Simulation summary

| Crystal | Symmetry | Theory | Volume [Å^3/atom] | observed |
|---|---|---|---|---|
| C₆H₁₂N₂NiO₆ | P2₁, No. 4 | r²SCAN+U+rVV10 | 8.3 | volume = 8.67 Å³/atom (293 K, diffraction) |
| InPd₃Ba₃ | Cmcm, No. 63 | DFT-r2SCAN | 29.4 | - |